Calculated properties

Q: What does DFT-PBEsol give for LiAsF6 (R-3)?
A: The bulk modulus is 18 GPa.

Task: estimate the DFT-r2SCAN result for Cu3Au-type Cu3Pd.
Answer: volume 12 Å³ per atom
In the lab, it shows a volume of 12.56 Å³/atom (diffraction).

Task: estimate the PET-OMAD-S (machine-learned potential) result for purple plague (AuAl2).
Answer: volume 18 Å³ per atom
In experiments on it, the volume is 18.00 Å³/atom (diffraction).

Task: estimate the vdW-DF-C09 result for D019 trititanium aluminide (remark: doubtful: it includes the strain energy of another functional's geometry).
Answer: energy of formation -0.3 eV per atom
Measurements on it find a formation enthalpy of -100 kJ/mol.

Q: What does DFT-PBEsol give for TcTi (No. 221)?
A: The bulk modulus is 222 GPa.

Task: estimate the DFT-PBEsol result for V2TiB6 (No. 166).
Answer: energy of formation -0.9 eV per atom

Task: estimate the DFT-PBEsol result for luzonite-type Ga3InP4 (No. 215).
Answer: volume 21 Å³ per atom

Task: estimate the SevenNet-l3i5+D3(BJ) (machine-learned potential) result for ScGaAl2N4 (P4mm).
Answer: bulk modulus 226 GPa

Task: estimate the DFT-r2SCAN result for AlBPSb (No. 156) (uniaxial strain ε = +1.6% along [0001]).
Answer: energy relative to the unstrained cell 3.399 meV/atom and uniaxial stress, positive in tension 3.471 GPa

Task: estimate the SevenNet-0 (machine-learned potential) result for RbO3Cl (No. 160).
Answer: energy of formation -0.8 eV per atom
In experiments on it, the formation enthalpy is -392.4 kJ/mol (298 K).

Task: estimate the DFT-PBEsol result for rock-salt SrSe (Fm-3m).
Answer: bulk modulus 45 GPa
In experiments on it, the bulk modulus is 45 GPa (powder, high-pressure X-ray diffraction).

Task: estimate the GW (G0W0 from PBE) result for rock-salt magnesia (under an applied pressure of 9 GPa).
Answer: computed smallest direct gap 7.798 eV
In experiments on MgO (Fm-3m) at ambient pressure, the band gap is 7.8 eV.

Task: estimate the DFT-PBE result for InBN2 (No. 115).
Answer: hole mass (harmonic mean over directions) 0.308 m_e

Q: What does DFT-PBEsol give for delafossite copper(I) gallium oxide (under an applied pressure of 2.5 GPa)?
A: The volume is 11 Å³ per atom.
Experimentally, CuGaO2 (R-3m) at ambient pressure has a volume of 11.32 Å³/atom (diffraction).

Q: What does DFT-PBEsol give for fluorite-type Ga2Au (uniaxial strain ε = -2.4% along [001]) (remark: without LO-TO splitting)?
A: The top optical phonon is 153 cm⁻¹.

Q: What does DFT-r2SCAN give for rhombohedral elemental antimony (No. 166) (under biaxial strain of +2% in the (0001) plane, other dimensions fixed)?
A: The computed band gap is 0.0 eV.
As measured, unstrained Sb (amorphous) has a band gap of 0.1 eV.

Task: estimate the PET-OMAD-S (machine-learned potential) result for PdGa (P213).
Answer: volume 15 Å³ per atom
As measured, it has a volume of 14.68 Å³/atom (295 K, diffraction).

Q: What does PBE0 give for Al4P3As (No. 160)?
A: The computed band gap is 2.7 eV.

Task: estimate the DFT-PBEsol result for GeC (germanium carbide) (No. 166) (uniaxial [0001] strain of +2.4%, laterally clamped).
Answer: mean distance to the nearest neighbour 1.788 Å, shortest distance from Ge to its first shell of neighbours 2.003 Å and longest distance from Ge to its first shell of neighbours 2.003 Å

Task: estimate the PET-OMAD-S (machine-learned potential) result for B2AsN (P-4m2).
Answer: shear modulus (Hill average) 135.1 GPa, Young's modulus (Hill average) 329.5 GPa, highest zone-centre vibration of the computed cell 948.7 cm⁻¹, energy of mixing from BN and BAs in the F-43m structure 710.2 meV/atom, Poisson's ratio (Hill average) 0.220 and longitudinal speed of sound in a polycrystal 8.823 km/s

Task: estimate the DFT-PBEsol result for W2RuCu (I4/mmm).
Answer: elastic constant C13 224.5 GPa, elastic constant C33 412.1 GPa, elastic constant C44 150.3 GPa, Drude plasma energy (mean over directions) 5.149 eV, Drude plasma energy (in the basal plane) 5.717 eV and Drude plasma energy (along c) 3.763 eV

Task: estimate the LAK result for zinc-blende ZnTe (ε_biax = +1% in the (001) plane).
Answer: mean electron mass 0.11 electron masses
In experiments on unstrained ZnTe (F-43m), the electron mass is 0.12 m_e (weighted average over directions).

Q: What does DFT-r2SCAN give for B2 RhMg (remark: doubtful)?
A: The density of states within about 0.2 eV of the Fermi level is 0.500 states/eV per atom and the mean Fermi velocity is 7.142 10⁵ m/s.

Task: estimate the DFT-PBEsol result for Rb4BrF3 (No. 221) (remark: doubtful).
Answer: hole mass (harmonic mean over directions) 1.399 m_e

Task: estimate the DFT-PBE result for AlRu2Ti (No. 123).
Answer: energy of formation -0.7 eV per atom

Q: What does DFT-PBEsol give for TiTaW2 (P4mm)?
A: The lowest optical phonon at the zone centre (negative if imaginary) is 110.8 cm⁻¹, the resistivity from phonons at 300 K (in the basal plane) is 15.50 μΩ cm, the resistivity from phonons at 300 K (along c) is 21.53 μΩ cm, the electron-phonon coupling constant λ is 0.748 and the electrons' mean free path at 300 K is 4.023 nm.

Q: What does DFT-PBEsol give for AlGa2NAs2 (No. 119) (ε_biax = +1% in the (001) plane)?
A: The strain normal to the (001) plane is -1.041 %.

Q: What does HSE06@PBE give for zinc-blende gallium(III) phosphide (ε_biax = -1% in the (001) plane)?
A: The computed smallest direct gap is 2.857 eV.
In experiments on unstrained GaP (F-43m), the smallest direct gap is 2.9 eV (0 K).

Task: estimate the PET-OMAD-S (machine-learned potential) result for face-centered cubic gold (under an applied pressure of 3 GPa).
Answer: bulk modulus 177 GPa
Experiment gives Au (Fm-3m) at ambient pressure a bulk modulus of 165 GPa.

Q: What does DFT-HSE06 give for half-Heusler GaLiSi?
A: The computed band gap is 0.7 eV.

Q: What does DFT-PBEsol give for CdAg2Mg (No. 225) (remark: without LO-TO splitting)?
A: The top optical phonon is 216 cm⁻¹.

Q: What does rigid-ion Morse (force field) give for Li2CaGeO4 (I-42m) (+1.5% biaxial strain in the (001) plane)?
A: The volume is 11 Å³ per atom.
Experiment gives unstrained Li2CaGeO4 (I-42m) a volume of 10.89 Å³/atom (diffraction).